DFT results

Within DFT-PBEsol, Cs2CuMnI5Cl (Fmm2) (spins parallel) is found to have a largest atomic spin magnetic moment of 3.557 Bohr magnetons.
Within DFT-r2SCAN, Pd8AgAu (P2/m) is found to have an average Pd-site bond length (12 nearest neighbors) of 2.786 Å.
Ta2SiGe3 (C2, #5) was studied in DFT-r2SCAN, where its average Ta-site bond length (10 nearest neighbors) equals 2.797 Å.
FeSi-type cobalt monogermanide (-2.4% (001) biaxial strain) was studied in vdW-DF2, where its E_strain equals 4.536 meV/atom and its direction-averaged in-plane stress σ_ip (positive for tension) equals -2.265 GPa.
Au2Pb3 (P63/mmc) was studied in HISS, where its cell volume per atom equals 27 Å3/atom.
GaSCl (Amm2, #38) (+1.5% biaxial strain in (001), no Poisson relaxation) was studied in r²SCAN+D3(BJ), where its m_e* equals 0.32 m₀.
In the lab, TaS2 (Fmm2) shows a volume of 35.06 Å³/atom (diffraction). TaS2 (P-6m2) was studied in rev-vdW-DF2, where its cell volume per atom equals 19 Å3/atom.
MgHgZnS3 (P3m1) was studied in WC, where its cell volume per atom equals 22 Å3/atom.